Computed values

With PET-OMAD-S (machine-learned potential), we obtain for Tl₂WCl₆ in Fm3̄m a VRH shear modulus G of 7.82 GPa, a Young's modulus E in the Hill approximation of 20.73 GPa, a C11 of 26.87 GPa, a C12 of 16.33 GPa, a C44 of 10.18 GPa and a Poisson's ratio (Hill) of 0.326. With LDA, we obtain for WMoS4 in P-6m2 a computed E_gap of 0.73 eV. Measurements on WMoS4 (alloy, P63/mmc) find a band gap of 1.4 eV (photoluminescence at ambient conditions). With GGA-PBE, we obtain for HfGe₂Si₃N₈ in Pm ((100) plane strained biaxially by +1.6%) (remark: doubtful) a directionally averaged hole effective mass (harmonic mean) of 1.532 m_0. With GGA-PBE, we obtain for CdVO₃ in Pm3̄m (at 12 GPa) a unit-cell parameter a of 3.741 Å, a theoretical density of 6.704 g cm⁻³, an average nearest-neighbour interatomic distance of 2.025 Å and an average nearest-neighbor distance at the 12-coordinate Cd site of 2.645 Å. Calculations on SnHfS₂Se₂ in P3m1 with PBE+D3(BJ) yield a VRH shear modulus G of 21.97 GPa, a Young's modulus E in the Hill approximation of 54.59 GPa, a C11 of 121.3 GPa, a C12 of 28.10 GPa and a C13 of 10.19 GPa. With GGA-PBEsol, we obtain for InGa₂AlP₄ in R3m a mean atomic volume of 21.5 Å³/atom. With GGA-PBEsol, we obtain for FePO3 in R3m a formation energy per atom of -1.42 eV per atom. Calculations on Sc₃V₃N₈ in P6̄ with HSE yield a computed E_gap of 1.36 eV. With SevenNet-0 (machine-learned potential), we obtain for TiCo₄Al₈ in I4/mmm (remark: without LO-TO splitting) a highest optical phonon frequency at Γ of 400 1/cm. Calculations on YFe2 in P63/mmc (spins ferromagnetic) with GGA-PBEsol yield a unit-cell parameter a of 5.060 Å, a lattice parameter c of 8.217 Å, a theoretical density of 7.313 g cm⁻³ and an average nearest-neighbour interatomic distance of 2.655 Å. Calculations on Sn2SeTe3 in P3m1 (on the lattice of Mo2SeTe3) with LDA yield a DOS within ~0.2 eV of E_F of 0.599 states/eV per atom. With GGA-PBE, we obtain for Ta₂IrCo₅ in Amm2 ((010) plane strained biaxially by -2.4%) a DOS within ~0.2 eV of E_F of 0.871 states/eV per atom. Calculations on ordered CdSe₀.₂₅Te₀.₇₅ in P3m1 ((0001) plane strained biaxially by -2%) with r²SCAN yield a mean atomic volume of 32.8 Å³/atom. With LAK, we obtain for ordered Sc₀.₇₅Al₀.₂₅N in R3̄m (-0.5% axial strain in the [112̄0] direction) (remark: doubtful) a conduction-band effective mass of 0.34 m_0. With SevenNet-l3i5 (machine-learned potential), we obtain for ordered Sn₀.₇₅Si₀.₂₅O₂ in P3m1 a mean atomic volume of 25.9 Å³/atom. Calculations on trigonal Se in P3₂21 with HSE yield a computed E_gap of 1.07 eV. Experiment gives it a band gap of 1.8 eV (298 K).